First-principles data

ZnI2 [P42/nmc], sheet, 1 layer by rVV10 -> ionization energy 6.03 eV
α-LiFeO2-type lithium indate (110) surface, t_film = 6.1 Å by PBEsol -> ionization energy 5.55 eV
AsSbSeTe2 [R3m], sheet, 1 layer by LDA -> ionization energy 5.12 eV
Janus SnSSe [P3m1, no. 156], 2D form, N = 2 layers by PBE+D3(BJ) (remark: doubtful) -> ionization energy 5.85 eV
HgI2-type zinc(II) chloride, 2D form, N = 3 layers by vdW-DF-cx -> ionization energy 7.70 eV
β-tritin tetranitride (0001) surface, t_film = 6.9 Å by PBE -> ionization energy 5.33 eV [expt.: Sn3N4 (Fd-3m): ionisation energy = 5.9 eV (film)]
BCT-zinc monoxide (110) surface, t_film = 5.9 Å by PBEsol -> ionization energy 6.43 eV [expt.: ZnO (P63mc): ionisation energy = 7.82 eV (photoemission threshold)]
AlGa2N3 (010) surface [Imm2, no. 44], t_film = 4.8 Å by revPBE -> ionization energy 5.23 eV